cubic sodium magnesium fluoride was studied in PET-MAD-S 1.6 (machine-learned potential), where its cell volume per atom equals 11.7 Å³ per atom. Experimentally, NaMgF3 (Pnma) has a volume of 11.29 Å³/atom (300 K, diffraction).
Ta2NbCN2 in Pm was studied in GGA-PBEsol, where its cell volume per atom equals 11.5 Å³ per atom.
Within GGA-PBE, molybdenum phosphide in P-6m2 (-1.2% isotropic strain within the (0001) plane) is found to have a cell volume per atom of 14.4 Å³ per atom. Experimentally, unstrained MoP (P-6m2) has a volume of 14.35 Å³/atom (diffraction).
Within SevenNet-l3i5 (machine-learned potential), PbHf3Se8 in Cmmm is found to have a cell volume per atom of 28.2 Å³ per atom.
Within PET-OMat-S (machine-learned potential), Ni4MgGe in P-6m2 (pressurized to 5 GPa) is found to have a cell volume per atom of 11.7 Å³ per atom.
Within GGA-PBE, Fe6GaAs in P-6m2 (treated as non-magnetic) is found to have a cell volume per atom of 11.2 Å³ per atom.
Within GGA-PBE, La2LuInO6 in R3 is found to have a cell volume per atom of 15.7 Å³ per atom.
Within PET-MAD-S 1.6 (machine-learned potential), GeSc2Te4 in I-4m2 is found to have a cell volume per atom of 29.5 Å³ per atom.
CdAlGaS4 in I-4 (-1% isotropic strain within the (110) plane) was studied in rev-vdW-DF2, where its cell volume per atom equals 22.4 Å³ per atom.
Within LDA, Pt2NiSi6 in P-3m1 is found to have a cell volume per atom of 14.9 Å³ per atom.
InBAlAs3 in Imm2 was studied in GGA-PBEsol, where its cell volume per atom equals 21.1 Å³ per atom.
Ca2TiNiO6 in P4/mmm was studied in PET-OMat-S (machine-learned potential), where its cell volume per atom equals 11.1 Å³ per atom.